First-principles data

silicon diphosphate in P2_1/c / GGA-PBEsol / V/N 9.5 Å³ per atom [observed: SiP2O7 (P63): volume 11.48 Å³/atom (diffraction)]
YSc in P-6m2, +1.2% biaxial strain in the (0001) plane / GGA-PBEsol / calculated bandgap 0.00 eV
HfTi3Si4 in Pmmm, +4.5% biaxial strain in the (001) plane, other dimensions held / GGA-PBEsol / calculated bandgap 0.00 eV
In3GaP4 in Pmmm, at 4.5 GPa / PW91 (remark: doubtful) / electronic DOS in a window of about ±0.2 eV centered on the Fermi energy 0.372 states/eV per atom
CuPt-ordered Ga2PAs in R3m, R3m order with 50% unlike pairs / PET-MAD-S 1.6 (machine-learned potential) / V/N 21.5 Å³ per atom
Pb4SnS3Se2 in I4mm, +1% uniaxial strain along [100] / r²SCAN / energy relative to the unstrained structure 0.507 meV/atom / longitudinal stress in uniaxial tension (+) or compression (−) 0.617 GPa
TiPS3 in R-3, +1% biaxial strain in the (0001) plane / DFT-LDA / calculated bandgap 0.00 eV
HfTi2TaN4 in P3m1 / GGA-PBEsol / electronic DOS in a window of about ±0.4 eV centered on the Fermi energy 0.376 states/eV per atom
Fe5Co3Pt2 in P4/mmm, on the lattice of Fe5Co3Ni2 / r²SCAN / calculated bandgap 0.00 eV
Ga2SeTe2 in R-3m / DFT-LDA (remark: doubtful: it includes the strain energy of another functional's geometry) / formation energy -0.22 eV/atom
ilmenite-type manganese metastannate, -3% biaxial strain in the (0001) plane / GGA-PBEsol / net magnetization 0.00 μB per atom
Sb2SeTe2 in C2/m / PET-OMAD-S+D3(BJ) (machine-learned potential) / incompressibility 42 GPa [observed: Sb2SeTe2 (R-3m): bulk modulus 44 GPa (powder, high-pressure X-ray diffraction)]
Mg2SnPCl3 in P4/mmm / SevenNet-l3i5 (machine-learned potential) / formation energy -1.11 eV/atom
cubic cesium thallium trichloride in Fm-3m, -3% uniaxial strain along [111] / DFT-LDA / hole effective mass (harmonic mean over directions) 0.481 m_e / energy relative to the unstrained structure 1.006 meV/atom / longitudinal stress in uniaxial tension (+) or compression (−) -0.330 GPa
Mn6FeNi7 in P4/mmm, -1.5% biaxial strain in the (001) plane / PW91 / electronic DOS in a window of about ±0.4 eV centered on the Fermi energy 0.779 states/eV per atom / electron spin polarization in an energy window around E_F -53.27 % / maximum site-projected spin moment 3.664 μ_B
frankdicksonite (barium difluoride) / HSE / calculated bandgap 8.55 eV [observed: band gap 10.6 eV (probably a direct gap, at 298 K, by two-photon absorption)]
ilmenite-type GeMnO3 / DFT-LDA (remark: not the ground state) / V/N 10.2 Å³ per atom [observed: GeMnO3 (Pbca): volume 12.07 Å³/atom (diffraction)]
gallium monophosphide / GGA-PBE / incompressibility 77 GPa [observed: bulk modulus 88 GPa (293 K)]
ScIn3N4 in Cm, on the lattice of In3GaN4 / HSE / calculated minimum direct band gap 2.003 eV
Hf2GeO6 in P-3m1 / TPSS / hole effective mass (harmonic mean over directions) 0.987 m_e
Nb2SiC in P4/mmm, +2% biaxial strain in the (001) plane / GGA-PBEsol / V/N 14.3 Å³ per atom
CrNbCN in R3m / GGA-PBE (remark: doubtful) / electronic DOS in a window of about ±0.2 eV centered on the Fermi energy 0.306 states/eV per atom / mean Fermi speed 4.010 10⁵ m/s / electron spin polarization in an energy window around E_F -25.61 %
Ti2SiGe in Pmmm / rev-vdW-DF2 / V/N 15.3 Å³ per atom
silicon(IV) oxide in P6_322 / GGA-PBE / unit-cell edge length a 5.113 Å / cell parameter along the c axis 8.629 Å / theoretical density 2.043 g/cm³ / mean nearest-neighbour (NN) spacing 1.620 Å [observed: a = 5.01 Å (β-tridymite (intermediate)); SiO2 (amorphous, fused quartz glass): density 2.2 g/cm³ (293 K)]
SnGeO4 in I4_1md, +3% biaxial strain in the (001) plane / PET-MAD-S 1.6 (machine-learned potential) / energy relative to the unstrained structure 18.14 meV/atom / mean biaxial stress (tension positive) 8.437 GPa
W4S7Se in P3m1, -3% uniaxial strain along [11-20], other dimensions held / HSE06@PBE / calculated minimum direct band gap 2.101 eV
InAl2P3 in P3m1, -1.2% biaxial strain in the (0001) plane / GGA-PBE / hole effective mass (harmonic mean over directions) 0.313 m_e / energy relative to the unstrained structure 3.325 meV/atom / mean biaxial stress (tension positive) -1.978 GPa
WMoP2Br2 in P-6m2, at 2 GPa / PBE+D3(BJ) / unit-cell edge length a 3.171 Å / cell parameter along the c axis 12.05 Å / theoretical density 7.934 g/cm³ / mean nearest-neighbour (NN) spacing 2.530 Å / minimum first-shell coordination distance d_min of Br 2.620 Å / largest Br–ligand distance in the first coordination shell 2.620 Å
lanthanum lutetium oxide in P3m1, +0.8% biaxial strain in the (0001) plane / MACE-MPA-0 (machine-learned potential) / energy relative to the unstrained structure 1.389 meV/atom / mean biaxial stress (tension positive) 1.867 GPa
TiTaSi2 in Pmm2 / GGA-PBEsol / V/N 14.8 Å³ per atom
β-trisilicon tetranitride, started as P63 / r²SCAN / calculated bandgap 4.93 eV [observed: Si3N4 (amorphous): band gap 5.0 eV (298 K)]
Cs2SnCdCl6 in P4/mmm, on the lattice of Cs2SnGeCl6 / DFT-LDA / lowest zone-centre optic mode frequency (negative when imaginary) 33.77 cm^-1